With SevenNet-0+D3(BJ) (machine-learned potential), we obtain for Mg4Zr2SnSiN8 [P1, no. 1] a bulk modulus of 134 GPa. With SevenNet-l3i5 (machine-learned potential), we obtain for Y2Sc3N5 [R-3m, no. 166] (biaxially strained by -2.25% in the (10-10) plane, cell otherwise fixed) an energy relative to the unstrained cell of 18.38 meV/atom and a mean in-plane stress, positive in tension of -10.70 GPa. With DFT-PBEsol, we obtain for Cs2AuSbBr6 [P4/mmm, no. 123] (fixed Cs2AuSbI6 cell) (remark: doubtful) a density of states at the Fermi level of 0.225 states/eV per atom. When unstrained Ti4AlN3 (P63/mmc) is measured, the volume is 11.33 Å³/atom (diffraction). Calculations on Ti4AlN3 [P63/mmc] (+3% biaxial strain in the (0001) plane) with DFT-PBEsol yield a volume of 12 Å³/atom.